DFT results

## PtS₂ (P3̄m1), two-dimensional (2D) nanosheet, 3L
PBEsol results
EA: 4.99 eV

## zinc-blende InP (F-43m), (110) surface, 8.3 Å film
PBE results
EA: 3.89 eV
measured: electron affinity 4.4 eV ((110) face, derived from the photoelectric threshold)

## alpha-quartz SiO₂ (0001) surface (P3₂21), film thickness 9.1 Å
LDA results
EA: 5.02 eV
measured: SiO2 (amorphous): electron affinity 0.9 eV (300 K, approximate)

## MgZnF₄ (100) surface (P4̄2₁m), film thickness 7.1 Å
PBE results
EA: 4.26 eV

## GaBAs₂ (112̄0) surface (P3m1), film thickness 7.4 Å
PBE results
EA: 4.12 eV

## GaS, neutral sulfur-on-gallium antisite defect in a sheet, 36-atom supercell
HSE06 results
remark: doubtful
EA: 5.67 eV

## 2H-CuGaO₂ (101̄0) surface (P6₃/mmc), film thickness 5.1 Å
B3LYP+D4 results
EA: 3.29 eV

## Pt₃SeS₅, two-dimensional (2D) nanosheet
r²SCAN results
remark: doubtful
EA: 4.75 eV

## Hg2GeO4 (Fddd), sheet, 2 layers
optB88-vdW results
EA: 4.29 eV

## stolzite (PbWO₄), (001)-oriented surface, film thickness 6.0 Å
PBEsol results
EA: 3.77 eV

## Al₂CS (112̄0) surface (R3m), film thickness 3.5 Å
PBE+D2 results
EA: 3.05 eV

## SnGeSe₂ (Pmc2₁), two-dimensional (2D) nanosheet, layer count 1
rev-vdW-DF2 results
remark: doubtful
EA: 3.85 eV

## zinc-blende BP (F-43m), (110) surface, 9.6 Å film
LAK results
EA: 4.94 eV

## Mg₂ZnSTe₂ (112̄0) surface (P3m1), film thickness 4.3 Å
HSE06@PBE results
EA: 3.00 eV

## lonsdaleite Si (112̄0) surface, H-capped slab of thickness 5.7 Å
PW91 results
EA: 3.07 eV

## clinopyroxene MgGeO₃ (001) surface (C2/c), film thickness 7.7 Å
HSEsol results
remark: doubtful: the cells may differ in a second way, such as a distortion that only some of them made, so their differences needn't come from the stated change
EA: 4.33 eV

## In₅P₂AsSb₂ (112̄0) surface (R3m), film thickness 6.5 Å
HSEsol results
EA: 4.36 eV

## HfZrO₄ (100) surface (P2₁), film thickness 10.1 Å
PBE results
EA: 3.75 eV

## HfZr2Se6 (P-31m), sheet, 2 layers
PBE0@PBE results
EA: 4.47 eV

## HfSnS4 (Pc), (010) surface, 12.6 Å film
PBEsol results
EA: 5.44 eV

## InBAsP (Pmn21), (100) surface, 7.4 Å film
PBE+D3(BJ) results
EA: 4.05 eV

## HfZrP₂I₂, two-dimensional (2D) nanosheet
PBEsol results
EA: 4.41 eV

## Ga2AsSb (P3m1), (11-20) surface, 8.5 Å film
PBE results
EA: 3.84 eV

## BaCl2, (001) film, about 9 Å thick, with Br for the outermost Cl
optB88-vdW results
EA: 2.09 eV